First-principles data

Formula, Space group, Case, Theory, Remark, Result, lab value
LaPdPb2Si, I4mm, -, PET-MAD-S 1.6 (machine-learned potential), -, B0 75 GPa, -
FrKI2, "R-3m, no. 166", under biaxial strain of +1.5% in the (0001) plane, BEEF-vdW, -, strain energy per atom 0.894 meV per atom; average in-plane stress (tensile positive) 0.176 GPa, -
La2Y2TeSe3At4, "Cm, no. 8", -, r2SCAN+D3(BJ), -, density 6.032 g/cm3; average nearest-neighbor distance 3.042 angstrom; cell length a 22.91 angstrom; length of lattice vector b 4.781 angstrom; unit cell dimension c 8.410 angstrom; angle β between the conventional lattice vectors a and c 97.21 degrees, -
Zr2MgIn, "Pmmm, no. 47", -, HISS, -, average volume per atom 22 Å^3/atom, -
SnSi11, Pmm2, -, DFT-r2SCAN, -, B0 91 GPa, -
B2CO, I-42d, at 10 GPa, DFT-PBEsol, -, average volume per atom 6 Å^3/atom, -
TiTaAlN, "P-6m2, no. 187", -, DFT-PBEsol, -, ρ(300 K) 23 uOhm cm, -
NaIr2, "Fd-3m, no. 227", using the NaPt2 cell parameters, DFT-PBEsol, -, calculated Eg 0.0 eV, -
cubic pyrochlore Ca2Ta2O7, -, under 2.5 GPa pressure, DFT-HSE06, -, calculated minimum direct band gap 3.798 eV, -
Pb4GeS4Se, "R3m, no. 160", using the Pb4SnS4Se cell parameters, SevenNet-l3i5 (machine-learned potential), -, lowest Γ-point phonon frequency excluding acoustic modes (imaginary reported as negative) -54.13 1/cm, -
Nb4RuAlC2, "P-6m2, no. 187", -, DFT-PBEsol, -, heat of formation -0.5 eV per atom, -
CoAgCu3, "R3m, no. 160", -, DFT-PBEsol, without LO-TO splitting, top zone-centre optical mode 260 1/cm, -
In2GeTe, "I-42d, no. 122", under biaxial strain of -0.8% in the (001) plane, DFT-HSE06, -, calculated minimum direct band gap 0.435 eV, -
Cd3Hg2SSe4, "R3m, no. 160", -, HISS, -, calculated minimum direct band gap 0.930 eV, -
Rb2SnCl6, P-3m1, -, SOGGA, -, average volume per atom 29 Å^3/atom, Rb2SnCl6 (Fm-3m): volume 28.94 Å³/atom (diffraction)
MgHg4Se4Te, "I-4m2, no. 119", under biaxial strain of +2.4% in the (001) plane, HISS+SOC, -, average volume per atom 29 Å^3/atom, -